When KSnAs (space group #194) is calculated with DFT (LDA), the average volume per atom is 30.8 Å³ per atom. In experiments on KSnAs (P63mc), the volume is 31.13 Å³/atom (diffraction).
We ran PET-OMat-S (machine-learned potential) on Au₅Sb (space group #155) (under biaxial strain of +0.8% in the (0001) plane) and found that its total energy per atom referenced to zero strain is 0.500 meV per atom and its mean in-plane stress (negative in compression) is 0.554 GPa.
When Cd₆S₅Se (space group #156) (under biaxial strain of +1.6% in the (101̄0) plane) is calculated with MACE-MPA-0 (machine-learned potential), the total energy per atom referenced to zero strain is 2.919 meV per atom and the mean in-plane stress (negative in compression) is 1.087 GPa.
We ran rSCAN on BaAl₂HfO₆ (space group #123) and found that its calculated direct band gap is 2.895 eV.